Computed values

crystal; space group; theory; volume [Å³/atom]; expt.
Ga2CaGeTe; P6_3mc; PET-MAD-S 1.6 (machine-learned potential); 26.2; -
GaSc2InO6; R3; MACE-MPA-0 (machine-learned potential); 11.8; -
Ga4P3N; P-43m; r²SCAN; 17.7; -
NbTaO5; Pmn2_1; CHGNet 0.3.0 (machine-learned potential); 14.4; -
HfGeO4; Cmmm; GGA-PBE; 11.3; HfGeO4 (I41/a): volume = 10.34 Å³/atom (diffraction)
In4P2AsSb; Pmm2; PET-MAD-S 1.6+D3(BJ) (machine-learned potential); 28.1; -
Sn2GeSiO8; P-1; rigid-ion Morse (force field); 10.3; -
diamond-cubic Ge; Fd-3m; GGA-PBEsol; 23.0; volume = 22.63 Å³/atom (diffraction)
Ga6In6TeS2Se9; P31m; PET-OMAD-S+D3(BJ) (machine-learned potential); 25.2; -
Si4Ge3C; P-43m; PET-OMAD-S (machine-learned potential); 17.9; -
Th2AsPTe2; P-4m2; SevenNet-l3i5 (machine-learned potential); 27.0; -
Nb2O5; Pbam; GGA-PBE; 17.7; Nb2O5 (C2/c): volume = 11.91 Å³/atom (diffraction)
B2PN; P-4m2; GFN1-xTB (tight binding); 8.9; -
Rb2CO3; P6_3/mcm; GGA-PBE; 18.3; Rb2CO3 (P21/c): volume = 17.98 Å³/atom (diffraction)
Zn3CdTeSe2S; Cm; PET-OMAD-S (machine-learned potential); 24.3; -
Ti2GeO6; C2; MACE-MPA-0 (machine-learned potential); 18.2; -
TiZrGe2Si2; C2; GGA-PBE; 16.4; -
CdSn3O4; Amm2; PBE+D3(BJ); 17.2; -
Co3Cl5Br; Cm; rev-vdW-DF2; 20.7; -
TlKCl2; P-3m1; PET-OMAD-S (machine-learned potential); 31.1; -
L12 Ni3Pt; -; GGA-PBEsol; 11.7; -
Sr3As4; Fdd2; PET-OMat-S (machine-learned potential); 29.3; volume = 28.30 Å³/atom (diffraction)
GeSi3; Cmcm; PET-OMat-S (machine-learned potential); 21.1; -
Ga3InSb4; P-43m; PET-OMAD-S (machine-learned potential); 30.0; -